compound & symmetry & case & method & remark & result & measured \\
\hline
Mg₁₅PdHf₈O₃₂ & No. 1 & - & r²SCAN & - & volume 12.8 Å³ per atom & - \\
(01-18) Zr₄CuC₂N surface & No. 166 & - & r²SCAN & - & E_vac − E_F 3.34 eV & - \\
Ca₃H₅Cl & No. 63 & - & r²SCAN & - & magnetic moment 0.00 μ_B/atom & - \\
C6O3N6 & P21 & - & the study of doping limits (r2SCAN+rVV10, against HSE06's band edges) & - & n-type Fermi-level pinning position below the conduction band edge 2.91 eV & - \\
KNdW₂O₈ & No. 12 & neutral W-site vacancy, at the W-rich extreme & r²SCAN & - & E_f 13.28 eV & - \\
(0 0 1) Mn₂Fe₃Ga₃ surface & No. 47 & slab: large & r²SCAN & - & H adsorption energy (r2SCAN) 0.176 eV & - \\
Y2(SO4)3 & R-3c & (01-12) surface & r²SCAN & - & ionization potential (IP) 8.10 eV & - \\
(2 4 -1) Cu₈In₇CrSe₈S₈ surface & No. 5 & - & r²SCAN & - & surface energy per unit area 0.50 J m-2 & - \\
FeNiSb₄ & No. 14 & - & r²SCAN & - & bulk elastic modulus 87 GPa & - \\
BaAl4 & I4/mmm & (100) surface & GGA-PBEsol & - & surface energy per unit area 0.89 J m-2 & - \\
Mg₃AuGa₃ & No. 12 & - & r²SCAN & - & bulk elastic modulus 57 GPa & - \\
ScIn₃S₆ & No. 148 & - & r2SCAN+rVV10 & - & bulk elastic modulus 87 GPa & - \\
Ba₂GeSe₄ & No. 11 & - & r2SCAN+rVV10 & - & calculated E_g^dir 1.81 eV & - \\
CdZn₃Se₄ & No. 215 & - & HSE06 & - & calculated E_g^dir 2.15 eV; calculated band-gap energy (incl. SOC) 2.01 eV & CdZn3Se4 (alloy, F-43m): band gap 2.46 eV (film, 15 K, photoluminescence) \\
Cr₂Co₂₁B₆ & No. 225 & - & r²SCAN & - & calculated band gap E_g 0.00 eV & - \\
CaV₂O₄ & No. 88 & - & r²SCAN & - & density 4.28 g/cm³; E_coh 6.06 eV/atom & - \\
Sc2ZnN & P4/nmm & - & r²SCAN & - & largest site-resolved magnetic moment 0.31 μ_B; saturation magnetization 0.21 T; magnitude of the spin polarisation of the Fermi-level density of states 45 % & - \\
(3 1 1) Ti₂TcOs surface & No. 225 & - & r2SCAN+rVV10 & - & surface energy per unit area 3.47 J m-2 & - \\
scheelite-type AgTcO₄ & - & - & derived from a search for surface states (r2SCAN) & may differ on a face or cut of like energy & semilocal E_g(surface)/E_g(bulk) 96 % & - \\
(2 0 -1) Sc₂Mn₃Ir surface & No. 12 & - & r²SCAN & - & E_vac − E_F 3.09 eV & - \\
Ca₄Cd₃Pb & No. 229 & - & r2SCAN+rVV10 & - & magnetic moment 0.00 μ_B/atom & - \\
LaCuI & C2/m & (001) surface & r2SCAN+rVV10 & - & E_vac − E_F 4.38 eV & - \\
CuHgF4 & I4/mcm & - & HSE06 & - & calculated band gap E_g 3.78 eV & - \\
(H₃O)₄HfIrF₁₂ & No. 2 & - & HSE06 & - & calculated band gap E_g 2.36 eV & - \\
Li₇AgMg₄₈Sc₈O₆₄ & No. 139 & - & r²SCAN & - & volume 9.4 Å³ per atom & - \\
Sn₇GeO₁₆ & No. 71 & - & r²SCAN & - & shear modulus 101 GPa; modulus of elasticity in tension 261 GPa & - \\
VBe₈Sn₃Si₄P₁₆ & No. 82 & - & HSE06 & - & calculated band gap E_g 0.95 eV & - \\
Sr2Sc2O5 & Ima2 & (211) surface & r2SCAN+rVV10 & - & surface energy per unit area 1.33 J m-2 & - \\
half-Heusler MgCuSn & - & - & a learned potential, harmonic, on a structure that the potential relaxed and DFT didn't & - & frequency of the softest zone-centre optic mode with a machine-learning interatomic potential (negative when imaginary) 163 cm-1; highest Γ-point phonon frequency without LO-TO splitting (machine-learning potential) 225 cm-1; MLIP-predicted frequency of the softest cell-doubling mode (negative for an unstable mode) 75 cm-1; wavenumber of the largest imaginary mode from a machine-learned force field (written as negative, 0 if absent) 0 cm-1; MLIP maximum phonon frequency 240 cm-1; MLIP-predicted mean phonon wavenumber 155 cm-1 & - \\
(1 1 0) CuZn₂InSe₄ surface & No. 121 & - & HSE06, as a correction to r2SCAN+rVV10 & - & ionisation energy calculated with HSE06 5.80 eV; EA (HSE06) 4.33 eV & - \\
MnZrO3 & R-3 & - & HSE06 & - & volume 12.3 Å³ per atom & - \\
(1 1 1) MnP-type PdGe surface & - & - & RPBE & - & surface energy per unit area 0.80 J m-2 & - \\